Calculated properties

r²SCAN run on quartz-type BPO4 (space group P3121), (01-12) surface finished: surface energy per unit area = 1.09 J m⁻²
r²SCAN run on cubic PdAs3 (space group #204) finished: compression modulus = 97 GPa
r²SCAN run on rhombohedral Ir4SnSb3 (space group #146) finished: net spin moment = 0.00 Bohr magnetons per atom
NEVPT2 run on rhombohedral cadmium zirconate (space group #148) finished: Ni²⁺ ³A_2 → ³T_2 transition energy = 0.71 eV, Ni²⁺ ³A_2 → ³T_1(F) transition energy = 1.24 eV, ligand-field excitation energy to the ³T_1(P) state of nickel(II) = 2.94 eV
r²SCAN run on monoclinic ZrRe15O32 (space group #5) finished: calculated bandgap energy = 0.00 eV
a hybrid's calculation of manganese's light (HSE06 ΔSCF on r²SCAN+U's structure, scaled to measurement) run on Zn3Sb2O3F6 (space group I-43m) finished: E_em(Mn²⁺) = 2.48 eV
r²SCAN+rVV10 run on Fe2SbAs3 (space group P21) finished: crystal density = 7.58 g/cm³, energy above the convex hull of competing phases = 52 meV atom⁻¹, cohesive energy of the solid = 3.72 eV atom⁻¹, DOS at the Fermi level = 0.09 per eV per atom
r²SCAN run on cubic SrCe2O4 (space group #227) finished: formation energy per atom = -3.42 eV atom⁻¹